| compound | symmetry | case | measured | functional | calculated band gap [eV] |
|---|---|---|---|---|---|
| tungsten(VI) nitride chloride | P1̄ | - | - | HSE06 | 2.87 |
| BaPdHf₇O₁₆ (barium palladium hafnium oxide) | P1 | - | - | r²SCAN0 | 4.01 |
| iron diarsenide | Pnnm | start: r²SCAN | band gap = 0.2 eV (marcasite, single crystal, electrical resistivity) | GW (G0W0 from r²SCAN) | 0.49 |
| NaGaTe₂ (sodium gallium telluride) | I4/mcm | - | - | HSE06 | 0.86 |
| intermetallic CaMn₂Bi₂ | P2₁/m | - | - | HSE06 | 0.34 |
| In₂(N₂H₆)F₈·2H₂O | P1̄ | - | - | r²SCAN+rVV10 | 5.76 |
| K2ZnTiO4 | Pca21 | - | - | HSE06 | 5.44 |
| Ca2BeAsP | Cmc21 | - | - | HSE06 | 0.29 |